Simulation summary

## CO2 [P6222]
r2SCAN meta-GGA results
volume: 8 Å³/atom
experiment: CO2 (Pa-3): volume 14.82 Å³/atom (150 K, diffraction)

## trigonal PbSiP₂ [P3m1]
PBE+D3(BJ) results
lowest optical phonon at the zone centre (negative if imaginary): 57.14 cm⁻¹

## lead-tin yellow type I (SnPb₂O₄) [P4₂/mbc], +1.2% biaxial strain in the (100) plane
CHGNet 0.3.0 (machine-learned potential) results
energy relative to the unstrained cell: -0.144 meV/atom
mean in-plane stress, positive in tension: 0.439 GPa

## orthorhombic MoWTe₄ [Pmmn], +1.5% uniaxial strain along [001]
rVV10 results
volume: 27 Å³/atom

## tetragonal SnNaS₂ [P4/mmm]
SevenNet-l3i5 (machine-learned potential) results
volume: 22 Å³/atom

## orthorhombic Sn₂Cu₃Ni₃ [Pmm2], +0.5% uniaxial strain along [001]
MACE-MPA-0 (machine-learned potential) results
volume: 14 Å³/atom

## zinc-blende BAs, +1% biaxial strain in the (001) plane
HSE06@PBE results
computed smallest direct gap: 3.883 eV
experiment: unstrained BAs (F-43m): smallest direct gap 4.12 eV (298 K, ellipsometry)

## wurtzite ZnSe [P63mc]
PBE+D3(BJ) results
shear modulus (Hill average): 25.14 GPa
Young's modulus (Hill average): 66.58 GPa
elastic constant C11: 95.72 GPa
elastic constant C12: 50.48 GPa
elastic constant C13: 39.95 GPa
experiment: ZnSe (F-43m): shear modulus 29.1 GPa, Young's modulus 70.3 GPa

## tetragonal Sn₂PbBaO₆ [P4/mmm]
DFT (PBEsol) results
mean electron mass: 0.22 m_e

## monoclinic GeSi₂ [Cm], +1.5% biaxial strain in the (001) plane, other dimensions held
PET-OMat-S (machine-learned potential) results
energy relative to the unstrained cell: 5.272 meV/atom
mean in-plane stress, positive in tension: 2.574 GPa

## orthorhombic GaLiAsCl [I2₁2₁2₁]
DFT (PBE) results
mean electron mass: 0.53 m_e

## monoclinic PtZrS₄ [C2/m], +1.6% uniaxial strain along [001]
SCAN results
hole mass (harmonic mean over directions): 0.796 m_e

## trigonal SnSi₄C₅ [P3m1]
DFT (PBE) results
computed smallest direct gap: 2.479 eV

## tetragonal Ge₂Si [I4/mmm]
r2SCAN meta-GGA results
energy of formation: 0.6 eV/atom

## orthorhombic Nb₂HfPb₃O₉ [Cmmm], +1% biaxial strain in the (001) plane, other dimensions held
r2SCAN meta-GGA results
density of states within about 0.4 eV of the Fermi level: 0.310 states/eV per atom
energy relative to the unstrained cell: 3.423 meV/atom
mean in-plane stress, positive in tension: 4.252 GPa

## CdZnSn2O6 [R3]
HSE06@PBE results
computed smallest direct gap: 3.054 eV

## MgAl3B8 [Pmmm], +1.2% biaxial strain in the (001) plane
DFT (PBEsol) results
remark: without LO-TO splitting
top optical phonon: 955 cm-1

## hexagonal Rh₅B₄ [P6₃/mmc], at 20 GPa
r2SCAN meta-GGA results
lattice constant a: 3.271 Å
lattice constant c: 19.65 Å
density: 10.17 g/cm³
mean distance to the nearest neighbour: 2.089 Å
shortest distance from Rh to its first shell of neighbours: 2.043 Å
longest distance from Rh to its first shell of neighbours: 2.235 Å
experiment: Rh5B4 (hexagonal, P63/mmc) at ambient pressure: a = 3.306, c = 20.394 Å, density 9.6 g/cm³ (theoretical density from lattice)

## trigonal ZnCd₂Br₆ [P-3m1]
GLLB-SC results
mean electron mass: 0.31 m_e

## tetragonal TiNbHf₂O₈ [P-42m]
DFT (PBEsol) results
lattice constant a: 5.029 Å

## cubic Sn₂LaNaO₆ [Fm-3m], at 2.5 GPa
r2SCAN meta-GGA results
computed smallest direct gap: 2.693 eV

## monoclinic CoK₃Ge₂O₇ [C2/c]
r2SCAN meta-GGA results
largest spin moment on one atom: 2.970 μB

## orthorhombic Al₂NbTi [Cmmm]
DFT (PBEsol) results
density: 5.032 g/cm³
mean distance to the nearest neighbour: 2.793 Å
lattice constant a: 5.587 Å
lattice constant b: 8.180 Å
lattice constant c: 2.812 Å
mean distance from the Nb site to its 12 nearest neighbours: 2.833 Å

## CdGePAs [R3m]
DFT (PBEsol) results
lattice constant a: 4.070 Å
lattice constant c: 20.18 Å
density: 5.006 g/cm³
mean distance to the nearest neighbour: 2.447 Å

## rutile GeO2 [P42/mnm]
DFT-LDA results
density: 6.303 g/cm³
mean distance to the nearest neighbour: 1.873 Å
lattice constant a: 4.384 Å
lattice constant c: 2.868 Å
mean distance from the Ge site to its 6 nearest neighbours: 1.880 Å
experiment: density 6.239 g/cm³ (α, tetragonal, 293 K), a = 4.396 Å (298 K, X-ray powder diffraction)

## Cu3In4Sn [P4mm]
PBE+D3(BJ) results
energy of formation: 0.1 eV/atom

## monoclinic CrI₂ [P2₁]
PET-OMat-S+D3(BJ) (machine-learned potential) results
volume: 32 Å³/atom
experiment: CrI2 (Cmc21): volume 33.43 Å³/atom (diffraction)

## In6AlAs4Sb3 [Imm2], +1% biaxial strain in the (001) plane, other dimensions held
DFT-LDA results
mean distance to the nearest neighbour: 2.663 Å
shortest distance from In to its first shell of neighbours: 2.648 Å
longest distance from In to its first shell of neighbours: 2.781 Å

## tetragonal MoVSe₅ [I4mm]
DFT (PBE) results
density of states within about 0.2 eV of the Fermi level: 0.730 states/eV per atom

## rhombohedral NbTaLi₂O₆ [R3], -0.75% uniaxial strain along [0001]
HSE06@PBE results
computed band gap: 5.5 eV

## tetragonal Al₂BiLuO₆ [P4/mmm]
DFT (PBEsol) results
energy of formation: -2.7 eV/atom

## CdTe5 [Pmna]
DFT (PBEsol) results
lattice constant a: 7.865 Å
lattice constant b: 6.090 Å
lattice constant c: 7.700 Å
density: 6.758 g/cm³
mean distance to the nearest neighbour: 2.995 Å